First-principles data

We ran DFT (r2SCAN) on a neutral molybdenum-site vacancy (V_{Mo}) in GdMo5O8 (P2_1/c) and found that its change in total supercell magnetisation on introducing a vacancy is 1.1 Bohr magnetons.

When Cs8K8Pb15TcCl48 (P1) is calculated with r²SCAN+rVV10 (remark: the magnetic order is undecided), the maximum local moment m_max is 3.77 Bohr magnetons, the magnetic polarization J is 0.02 T and the energy advantage of parallel spin alignment over the best alternative arrangement is 0.0 meV per magnetic atom.

When Ba2CaTeO6 (Fm-3m) is calculated with an estimate of Ce³⁺'s light (r²SCAN+U ΔSCF and a learned potential's force constants, scaled to measurement), the estimated E_em (Ce³⁺, 5d→4f) is 3.12 eV.

We ran DFT (r2SCAN) on HfTiC (C2/m) and found that its bulk modulus B_0 is 138 GPa.

When Cu16Mg8RhGe7Te32 (I-42m) is calculated with r²SCAN+rVV10 (remark: the magnetic order is undecided), the total magnetic moment per atom is 0.0 μ_B/atom.

When silver thioarsenate (Pmn2_1) is calculated with a fit to the RPA's screening (on r²SCAN's bands), the reciprocal screening length is 1.27 Å⁻¹.

Experiment gives Al2SiO5 (Pnma) a band gap of 9.1 eV (single crystal, XPS valence edge plus core-level electron energy loss onset). When Al2SiO5 (Cmcm) is calculated with hybrid DFT (HSE06), the calculated E_g (direct) is 7.66 eV.

We ran r²SCAN+rVV10 on Y2PtZn16 (R3m) and found that its theoretical density is 8.13 g cm⁻³, its signed distance to the hull of all other phases (positive above) is 5 meV per atom, its atomisation energy per atom is 2.55 eV per atom and its DOS at E_F is 0.32 per eV per atom.

When In2SnS (I-42d) is calculated with QSGW, the E_g^dir (QSGW) is 0.25 eV.

When Zr3S (P4_2/n) is calculated with r²SCAN+rVV10, the total magnetic moment per atom is 0.0 μ_B/atom.

When Rh3Pb2Sb (P6/mmm) is calculated with DFT (r2SCAN), the shear modulus is 60 GPa and the Young's modulus is 157 GPa.

We ran r²SCAN+rVV10 on ScAlB4 (P6/mmm) and found that its average volume per atom is 9 Å³ per atom.

We ran hybrid DFT (HSE06) on In2TeS4 (I4/m) and found that its calculated E_g (direct) is 2.63 eV and its calculated band gap with SOC is 2.44 eV.

We ran r²SCAN+rVV10 on CaCrTeO6(10-12) surface (P-31c) and found that its χ (semilocal DFT) is 5.56 eV and its ionisation potential from a semi-local functional is 6.41 eV.

We ran DFT (r2SCAN) on La6CoPb2 (Fm-3m) and found that its bulk modulus B_0 is 38 GPa.

When RhTi15S32 (R3m) is calculated with DFT (r2SCAN), the total magnetic moment per atom is 0.0 μ_B/atom.

In the lab, Cu3SbS4 (I-42m) shows a density of 4.52 g/cm³ (famatinite). When famatinite (Cu3SbS4) is calculated with r²SCAN+rVV10, the theoretical density is 4.78 g cm⁻³, the atomisation energy per atom is 3.75 eV per atom and the DOS at E_F is 0.125 per eV per atom.

When SiTeS (C2/m) is calculated with r²SCAN+rVV10, the hole self-trapping energy is 0.08 eV and the hole polaron level above the VBM is 0.58 eV.

When the (123) surface of Ru5CuAl6 (Immm) is calculated with RPBE, the electron work function is 4.6 eV.

When the (100) surface of SrZnIn3 (I4mm) is calculated with DFT (r2SCAN), the electron work function is 3.8 eV.

When zinc-blende AlP (F-43m) is calculated with HSE06+D3, the total magnetic moment per atom is 0.0 μ_B/atom.

We ran DFT (r2SCAN) on Zr3Be2B4 (C2/m) and found that its shear modulus is 182 GPa and its Young's modulus is 417 GPa.

We ran RPBE on the (101) surface of YIrGa3 (Pnma) (slab: large) and found that its adsorption energy of CO calculated with the RPBE functional is -1.394 eV.

We ran a search for surface states (r²SCAN) on BiInS2 (P21/c) (remark: a narrow gap among heavy atoms, without spin-orbit coupling) and found that its calculated energy range of the band gap covered by surface states is 0.00 eV, its calculated in-gap extent of occupied surface states above the bulk VBM is 0.00 eV and its calculated band gap narrowing due to unoccupied surface states is 0.00 eV.

When BaSi(PO4)2 (C2/m) is calculated with an estimate of Ce³⁺'s light (r²SCAN+U ΔSCF and a learned potential's force constants, scaled to measurement), the estimated E_em (Ce³⁺, 5d→4f) is 4.02 eV.

Experiment gives YPdBi (F-43m) a band gap of 0.1 eV (4.6 K, scanning tunnelling spectroscopy). When half-Heusler yttrium palladium bismuthide (F-43m) is calculated with hybrid DFT (HSE06), the calculated E_g (direct) is 0.32 eV.

We ran r²SCAN+rVV10 on Sc2CoAgSn2(01-12) surface (P3m1) and found that its specific surface energy is 1.4 J m-2.

We ran r²SCAN+rVV10 on Ag3Sn2Si3P6 (I-43m) and found that its E_f is -0.2 eV per atom.

We ran DFT (r2SCAN) on Ni5Si (P4/mmm) and found that its average volume per atom is 10 Å³ per atom.

When ordered Cs0.75K0.25(20-21) surface (P6_3/mmc) is calculated with r²SCAN+rVV10, the electron work function is 2.1 eV.

We ran a search for hops corrected in HSE06 (with a learned potential, which alone relaxed some or all structures) on magnesite (MgCO3) (R-3c) (ion: Cu, by: interstitial, directions: 1) and found that its HSE06 diffusion barrier for interstitial copper along the most favourable path is 0.846 eV.

When Sr8Mn3N8(010) surface (C2/m) is calculated with DFT (r2SCAN), the specific surface energy is 0.7 J m-2.